We ran r²SCAN+U on Ni15CrSi8O32 [C2/m] and found that its V/N is 9.4 Å³/atom. We ran DFT (r2SCAN) on CaGe [Cmcm] and found that its V/N is 24.6 Å³/atom. We ran r²SCAN+rVV10 on Na2Ni3Ge5 [Ibam] and found that its V/N is 15.9 Å³/atom. When BaI2 (Pnma) is measured, the volume is 42.18 Å³/atom (diffraction). When BaI2 [Fm-3m] is calculated with hybrid DFT (HSE06), the V/N is 47.9 Å³/atom. We ran DFT (r2SCAN) on WFeB2 [Pmc21] and found that its V/N is 9.3 Å³/atom. When La4Si3O12 [I-43d] is calculated with DFT (r2SCAN), the V/N is 14.5 Å³/atom. As measured, ZnIn2S4 (R3m) has a volume of 22.90 Å³/atom (diffraction). We ran r²SCAN+rVV10 on ZnIn2S4 [P4122] and found that its V/N is 21.5 Å³/atom. We ran DFT (r2SCAN) on Cu4Be [I4/m] and found that its V/N is 10.7 Å³/atom. When NiTiF8 [Pmmn] is calculated with r²SCAN+rVV10, the V/N is 11.4 Å³/atom. We ran r²SCAN+rVV10 on Cs4Zr12C9O6 [P-3] and found that its V/N is 25.8 Å³/atom. We ran DFT (r2SCAN) on Y2AgGaO5 [P-6m2] and found that its V/N is 14.2 Å³/atom. When NaNbMo2S6 [P-3] is calculated with r²SCAN+rVV10, the V/N is 18.4 Å³/atom.